formula, space group, system, method, remark, result, lab value
rock-salt NZr, -, under uniaxial strain of -2.4% in the [001] direction, HSEsol, -, "density of states within about 0.2 eV of the Fermi level 0.262 states/eV per atom; mean Fermi velocity 12.41 10⁵ m/s; energy relative to the unstrained cell 14.23 meV/atom; uniaxial stress, positive in tension -16.49 GPa", -
FeRhSi₂, P4/mmm, -, DFT-PBEsol, -, density of states within about 0.2 eV of the Fermi level 0.611 states/eV per atom; mean Fermi velocity 3.515 10⁵ m/s; spin polarisation near the Fermi level 56.69 %; shear modulus (Hill average) 44.31 GPa; Young's modulus (Hill average) 125.1 GPa; elastic constant C11 305.3 GPa, -
ScAl2, P6/mmm, -, hybrid DFT (HSE06), -, density of states within about 0.2 eV of the Fermi level 0.307 states/eV per atom; mean Fermi velocity 6.966 10⁵ m/s, -
AsAuO₄, I4̄, -, DFT (r2SCAN), doubtful: two programs disagree under PBEsol, hole mass (harmonic mean over directions) 3.622 m_e, -
Nb₃O₈W, Pm3̄m, under uniaxial strain of +1.6% in the [111] direction, r2SCAN+SOC, -, volume 10.2 Å³ per atom, -
InNiTiZn, F4̄3m, -, DFT (r2SCAN), -, volume 15.0 Å³ per atom, -
AsGa₂P, P3m1, +1% biaxial strain parallel to (0001), hybrid DFT (HSE06), -, calculated band gap 1.53 eV, "unstrained AsGa2P (alloy, F-43m): band gap 2.0 eV (300 K)"
In3GaAlN5, Cm, -, DFT (LDA), -, formation energy -0.59 eV per atom, -
rhombohedral Bi2Se3, R-3m, +2.4% uniaxial strain along [11-20], r2SCAN+D3(BJ), -, lattice constant c 28.99 Å; density 7.444 g/cm³; mean distance to the nearest neighbour 2.892 Å; shortest distance from Bi to its first shell of neighbours 2.845 Å; longest distance from Bi to its first shell of neighbours 3.085 Å; mean transverse strain -0.810 %, "unstrained Bi2Se3 (R-3m): density 7500 kg/m³, or 7.5 g/cm³; unstrained Bi2Se3 (Sb2Te3 type, R-3m): a = 4.14, c = 28.6 Å"
CNS₂Y₄, P2/m, -, rev-vdW-DF2, -, density of states within about 0.2 eV of the Fermi level 0.214 states/eV per atom, -
FeNNi₂Zn, P4/mmm, -, hybrid DFT (HSE06), -, volume 10.9 Å³ per atom, -
CuPbTi₂, P4/mmm, -, r2SCAN+SOC, -, calculated band gap 0.00 eV, -
CdLi₂SeSnTe₃, Cm, -, AM05, doubtful: it includes the strain energy of another functional's geometry, formation energy -0.57 eV per atom, -
C₆PbSi₅, Pmm2, -, DD-PBE0, -, calculated smallest direct gap 1.474 eV, -
La3As2Se, Immm, -, hybrid DFT (HSE06), -, calculated band gap 0.00 eV, -
Ca₂Ga₂SrZn₂, R3̄m, -, r2SCAN+SOC, doubtful: it includes the strain energy of another functional's geometry, formation energy -0.42 eV per atom, -
N₂TiZr, P6̄m2, -, DFT (r2SCAN), -, "resistivity times mean free path, ρλ (in the basal plane) 24.29 10⁻¹⁶ Ω m²; resistivity times mean free path, ρλ (along c) 8.107 10⁻¹⁶ Ω m²", -
Ta2V3Cr, R-3m, -, hybrid DFT (HSE06), without LO-TO splitting, highest zone-center phonon frequency 391 cm⁻¹, -
L12 Al₃Mg, -, fixed MgGa₃ cell, PBEsol+SOC, -, density of states within about 0.2 eV of the Fermi level 0.349 states/eV per atom, -
GeSe2, P63mc, "-4.5% biaxial strain in the (0001) plane, other dimensions held", r2SCAN+rVV10, without LO-TO splitting, highest zone-center phonon frequency 311 cm⁻¹, -
Al₃CN₂Zr₆, C2/m, -, DFT-PBEsol, without LO-TO splitting, highest zone-center phonon frequency 607 cm⁻¹, -
HNaSe, I4mm, -, hybrid DFT (HSE06), -, calculated smallest direct gap 3.116 eV, -
Fe₂WZr, P4/mmm, -, EAM (force field), -, bulk modulus 188 GPa, -
InY₂, P6₃/mmc, "under uniaxial strain of +2.4% in the [11̄00] direction, other dimensions fixed", DFT-PBEsol, -, lowest optical phonon at the zone centre (negative if imaginary) 64.09 cm⁻¹, -
AsF3, Cmcm, -, r2SCAN+D3(BJ), -, calculated smallest direct gap 4.701 eV, -
hcp Li, P6₃/mmc, -, DFT (LDA), -, density of states within about 0.4 eV of the Fermi level 0.467 states/eV per atom, -
Pd₂Zn₃, P3̄m1, -, r2SCAN+D3(BJ), -, density of states within about 0.2 eV of the Fermi level 0.345 states/eV per atom, -
hcp Al, -, -, SCAN+rVV10, -, density of states within about 0.4 eV of the Fermi level 0.399 states/eV per atom, -
CdHgSe₂, R3m, -, DFT-PBEsol, without LO-TO splitting, highest zone-center phonon frequency 186 cm⁻¹, -
YScCu2Ga2, P-3m1, -, HSEsol, -, volume 17.5 Å³ per atom, -
CdZn3S4, R3m, at 0.5 GPa, HSE12, -, calculated smallest direct gap 3.039 eV, "Cd0.25Zn0.75S (alloy, P63mc): band gap 3.2 eV (film, optical absorption)"
AuNi₂Y₃, P4/mmm, fixed Y₃Ni₂Cu cell, PBEsol+DMFT, -, calculated band gap 0.00 eV, -